Benchmark for CeH3O3 (P63/m)

### Lattice constant c
| source | value | notes |
|---|---|---|
| PBE | 3.757 Å | calculated |
| expt. | 3.82 Å | hexagonal |
| expt. | 3.806 Å | diffraction structure determination |

### Lattice constant a
| source | value | notes |
|---|---|---|
| PBE | 6.577 Å | calculated |
| expt. | 6.5 Å | hexagonal |
| expt. | 6.489 Å | diffraction structure determination |